monoclinic NbMoAl6 in #12, (010)-oriented surface, 3.9 Å thick | HSE06 | magnetic moment per atom: 0.06 μ_B/atom
Fe2Co2Ge, (0001)-oriented slab, thickness t ≈ 12 Å (ordered-cell indices), Mn substitution at the outermost Fe sites | GAM | magnetic moment per atom: 1.77 μ_B/atom
orthorhombic VS2 in #64, freestanding sheet, 3 layers thick | rev-vdW-DF2 | magnetic moment per atom: 0.26 μ_B/atom
inverse Heusler Fe2CoAl, (110)-oriented surface, 8.0 Å thick | optB88-vdW | magnetic moment per atom: 1.37 μ_B/atom
sanguite (KCuCl3), (010)-oriented surface, 13.7 Å thick | r2SCAN (remark: not the ground state) | magnetic moment per atom: 0.20 μ_B/atom
tetragonal VPd in #123, (110)-oriented surface, 7.5 Å thick | r2SCAN | magnetic moment per atom: 1.28 μ_B/atom
tetragonal GdMn2Si2 in #139 | PBEsol+SOC | magnetic moment per atom: 2.06 μ_B/atom; vs expt.: saturation moment per atom 0.9 μB (tetragonal ThCr2Si2-type, 5 K, vibrating sample magnetometry)
tetragonal Tl2MnCl2Br4 in #139 | PBEsol+SOC | magnetic moment per atom: 0.33 μ_B/atom
hexagonal FeCo5 in #189 | HSE06 (remark: doubtful: the cells may be in different spin or electronic states, so their differences needn't come from the stated change) | magnetic moment per atom: 2.05 μ_B/atom
orthorhombic MnFeGe in #62, (100)-oriented surface, 12.8 Å thick | PBEsol | magnetic moment per atom: 1.67 μ_B/atom
Zn2MnNbO6 in P1 | PBEsol | magnetic moment per atom: 0.40 μ_B/atom
TiCrMnAl in F-43m, (110) surface, 6.3 Å film | rMS-RPBEl (remark: doubtful) | magnetic moment per atom: 1.30 μ_B/atom
rhombohedral Ir3Co in #166, (11-20)-oriented surface, 5.4 Å thick | HSE06 | magnetic moment per atom: 0.91 μ_B/atom
scheelite-type KRuO4, (100)-oriented surface, 8.5 Å thick | HSE06 | magnetic moment per atom: 0.17 μ_B/atom
SmRu2Ge2 in I4/mmm | v2-sregTM | magnetic moment per atom: 1.13 μ_B/atom
triclinic Zn3CoTe4O12 in #2 | N12 | magnetic moment per atom: 0.15 μ_B/atom
VFePt2 in Pmmn, (100) surface, 4.3 Å film | MVS (remark: doubtful) | magnetic moment per atom: 0.33 μ_B/atom
TiCo3 in I4/mmm, (100) surface, 7.1 Å film | r2SCAN (remark: doubtful) | magnetic moment per atom: 0.83 μ_B/atom
Fe2GeO5 in Cmcm, (001) surface, 14.2 Å film | PBEsol | magnetic moment per atom: 1.03 μ_B/atom
orthorhombic MnTeMoO6 in #18, freestanding sheet, 1-layer-thick film | HSE03 (remark: not the ground state) | magnetic moment per atom: 0.56 μ_B/atom
trigonal Co3AuSn2 in #164 | HSE06 | magnetic moment per atom: 0.71 μ_B/atom
VSn2S2Se4 in Cm | HSEsol | magnetic moment per atom: 0.11 μ_B/atom
MnBiS2Br in C2/m, (100) surface, 6.2 Å film | LDA (remark: not the ground state) | magnetic moment per atom: 0.97 μ_B/atom
tetragonal Mn3Fe in #139, (100)-oriented surface, 5.2 Å thick | PBEsol (remark: doubtful) | magnetic moment per atom: 0.69 μ_B/atom
LaFeIrSi2 in I-4m2, (100) surface, 12.2 Å film | HSE06 | magnetic moment per atom: 0.49 μ_B/atom
Ru3Co4Rh in Pmm2 | BEEF-vdW | magnetic moment per atom: 0.73 μ_B/atom
orthorhombic Sc2MnRh3 in #65, (100)-oriented surface, 8.7 Å thick | LDA | magnetic moment per atom: 0.72 μ_B/atom
tetragonal ErMn2Si2 in #139, (100)-oriented surface, 3.8 Å thick | PBEsol | magnetic moment per atom: 1.61 μ_B/atom
rhombohedral KGdS2 in #166, (11-20)-oriented surface, 8.1 Å thick | r2SCAN | magnetic moment per atom: 1.75 μ_B/atom
rhombohedral FeCuO3 in #148, (0001)-oriented surface, 13.6 Å thick | PBEsol (remark: not the ground state) | magnetic moment per atom: 0.57 μ_B/atom
FeCo3Ga2 in P4/mmm, (101) surface, 10.8 Å film | vdW-DF-cx | magnetic moment per atom: 0.88 μ_B/atom
Co2Pd2Ni5, (100)-oriented slab, thickness t ≈ 10 Å (ordered-cell indices), Pt substitution at the outermost Co sites | HSE06 | magnetic moment per atom: 0.88 μ_B/atom